When BaNd₂CuO₅ (space group P4/mbm, tetragonal) is calculated with HSEsol (remark: 4f levels left out), the calculated direct band gap is 3.71 eV.

We ran B3LYP on KAg2SbS3 (space group P-1) (on the r2SCAN structure) and found that its calculated direct band gap is 3.03 eV.

We ran B3LYP on Na3Li(SO4)2·6H2O (space group R3c) and found that its calculated direct band gap is 7.11 eV.

We ran PBEsol-1/2 on NaInSe₂ (space group R-3m, rhombohedral) (on the r2SCAN structure) and found that its calculated direct band gap is 2.44 eV.

When BaSe (Fm-3m) is measured, the smallest direct gap is 3.66 eV (NaCl type, single crystal, 2 K, direct gap at X point). When rock-salt BaSe (space group Fm-3m) (on the r2SCAN+rVV10 structure) is calculated with G₀W₀@r2SCAN, the calculated direct band gap is 3.77 eV.

We ran r2SCAN+rVV10 on Mn₂Al₃Si₃O₁₁(OH)₃ (space group P2₁/m, monoclinic) and found that its calculated direct band gap is 3.65 eV.

As measured, SrS (Fm-3m) has a smallest direct gap of 4.83 eV (NaCl type, single crystal, 2 K, direct gap at X point). We ran BEEF-vdW on rock-salt SrS (space group Fm-3m) and found that its calculated direct band gap is 3.20 eV.

When BaZnOS (space group Cmcm, orthorhombic) (on the r2SCAN structure) is calculated with G₀W₀@r2SCAN, the calculated direct band gap is 4.21 eV.

Measurements on YAl3(BO3)4 (R32) find an optical gap of 7.5 eV (ultraviolet transmission cutoff). We ran LAK on YAB (YAl3(BO3)4) (space group R32) and found that its calculated direct band gap is 6.21 eV.

Experiment gives SmFeO3 (Pnma) an optical gap of 2.06 eV. We ran LC-ωPBE on orthoferrite SmFeO₃ (on the r2SCAN+U structure) (remark: 4f levels left out) and found that its calculated direct band gap is 8.88 eV.

As measured, HgIn2S4 (Fd-3m) has a smallest direct gap of 1.75 eV (optical reflection). When HgIn₂S₄ thiospinel (on the r2SCAN structure) is calculated with G₀W₀@HSE06, the calculated direct band gap is 1.96 eV.

In experiments on BAs (F-43m), the smallest direct gap is 4.12 eV (298 K, ellipsometry). We ran HSE06+D3 on cubic BAs (space group F-43m) and found that its calculated direct band gap is 4.16 eV.